crystal & space group & system & method & result & observed \\
\hline
alpha-quartz SiO2 & P3221 & - & r2SCAN & volume 12.6 Å³ per atom & volume 13.03 Å³/atom (diffraction) \\
low-temperature 2H-barium manganite & - & +1% [0001] uniaxial strain, lateral dimensions fixed & MACE-MPA-0 (machine-learned potential) & energy relative to the unstrained cell 0.991 meV/atom; uniaxial stress, positive in tension 2.161 GPa & - \\